Computed values

CsMgAgS₂ (cesium magnesium silver sulfide) in Cmme, no. 67, (010) in-plane biaxial strain of +1.5% by DFT (PBEsol) (remark: without LO-TO splitting) => highest-frequency Γ mode without LO–TO splitting 374 1/cm
LiH₂N in P4̄2₁m, no. 113 by SevenNet-l3i5+D3(BJ) (machine-learned potential) (remark: without LO-TO splitting) => highest-frequency Γ mode without LO–TO splitting 3369 1/cm [measured: LiH2N (I-4): highest zone-centre phonon 3332 cm⁻¹ (asymmetric N-H stretch)]